Calculated properties

Compound  Symmetry  Theory  Result  lab value
In2HgSe4  P-4m2, No. 115  HSE06+D3  calculated E_gap 0.69 eV  In2HgSe4 (I-4): band gap 1.58 eV (experimental column of Table 2)
LiPt6Sb  Fm-3m  DFT (r2SCAN)  heat of formation -0.34 eV atom⁻¹  -